| compound | space group | case | experiment | theory | calculated band gap [eV] |
|---|---|---|---|---|---|
| As1 Br3 Cd1 Cl3 Rb1 | P1 | with the lattice vectors of RbCdSbBr3Cl3 | - | r2SCAN | 3.49 |
| InAl3P4 | P3m1 | +4.5% shear strain between [0001] and [1-100] | - | HSE06 | 2.13 |
| Ge1 La1 Mo1 N1 | P4/nmm | - | - | HSE06 | 0.00 |
| cesium sodium indium bromide Cs2NaInBr4 | P2/m | with the lattice vectors of Cs2NaInI4 | - | HSE06 | 3.94 |
| ZnGeN2 | I-42d | +1% biaxial strain in the (001) plane, other dimensions held | unstrained ZnGeN2 (Pna21): band gap 3.42 eV (powder) | HSE06 | 2.86 |
| Pb6 S2 Se5 Zn1 | R3m | - | - | HSE06 | 1.33 |
| intermetallic BaPtAl3 | I4mm | with the lattice vectors of BaPtSi3 | - | optPBE-vdW | 0.00 |
| Co2 Ge1 Si2 | P-3m1 | - | - | SCAN | 0.00 |
| gallium nitride GaN4 | P-1 | - | - | PBEsol | 0.00 |
| B2 C2 Sr1 | I4/mcm | with the lattice vectors of CaB2C2 | - | rSCAN | 0.31 |
| intermetallic BaSrAuAg | F-43m | - | - | HISS | 0.00 |
| rock-salt indium mononitride | - | +3% [110] uniaxial strain, lateral dimensions fixed | unstrained InN (P63mc): band gap 0.7 eV (300 K, direct) | HSE06 | 0.74 |
| intermetallic Ti2TaSn | Cmcm | - | - | AM05 | 0.00 |
| As3 Ga5 P2 | I-4m2 | - | GaAs0.6P0.4 (alloy, F-43m): band gap 1.91 eV (300 K) | HSE06 | 1.80 |
| zinc cadmium arsenide ZnCdAs4 | P2/m | - | - | r2SCAN | 0.00 |
| 1T-platinum disulphide | P-3m1 | under biaxial strain of -1.5% in the (10-10) plane | unstrained PtS2 (P-3m1): band gap 0.95 eV | HISS | 1.61 |
| Ag2GeSeTe | P21/m | - | - | HSE06 | 0.29 |
| MnHfF6 | P-1 | - | - | PBEsol+DMFT | 5.77 |
| Pt1 S2 Se1 Sn1 Te1 | C2/m | uniaxial strain ∥ [010]: +2.4% | - | N12-SX | 1.05 |
| Al3InS4Se2 | Cm | - | - | r2SCAN | 2.68 |
| As1 Cl1 Te1 | P6_3mc | +2.4% [1-100] uniaxial strain, lateral dimensions fixed | - | rVV10 | 0.77 |
| intermetallic LiZrRhSn | F-43m | - | - | HSE06 | 1.78 |
| Br3 I1 K2 | C2/m | - | - | B1WC | 3.11 |
| strontium palladium platinum oxide SrPdPt2O6 | Cmmm | - | - | HSE06 | 1.63 |
| As1 In1 Se1 Zn1 | R3m | under biaxial strain of +1% in the (0001) plane | - | PBEsol+D3 | 0.31 |
| I1 Mg1 O6 Tl1 | P312 | under 4 GPa | - | HLE17 | 1.02 |
| intermetallic Ta5Rh2 | I4/mmm | - | - | HISS | 0.00 |
| Ge1 Sb2 Sc2 Te7 | P-3m1 | - | - | HSE06 | 0.58 |
| manganese mercury sulfide MnHgS2 | P3m1 | with the lattice vectors of CdHgS2 | - | PBEsol | 0.00 |
| intermetallic NbPt3 | Fmmm | - | - | HSE06 | 0.00 |
| intermetallic Cu2AgZn | P4/mmm | with the lattice vectors of Pd2AgZn | - | HSE03 | 0.00 |
| Rb2AuCl | R-3m | - | - | BLYP | 2.74 |